Simulation summary

In1 N8 Sc6 Y1 (space group Pmm2) ((001) in-plane biaxial strain of -0.75%) was studied in GGA-PBE, where its lattice constant a equals 3.225 Å, its lattice constant b equals 4.573 Å, its lattice constant c equals 13.03 Å, its density equals 5.061 g/cm³, its mean distance to the nearest neighbour equals 2.249 Å and its shortest distance from Sc to its first shell of neighbours equals 2.214 Å.
Within MACE-MPA-0 (machine-learned potential), 3C-silver (under an applied pressure of 7.5 GPa) is found to have a volume of 16.8 Å³/atom. In experiments on Ag (Fm-3m) at ambient pressure, the volume is 16.87 Å³/atom (diffraction).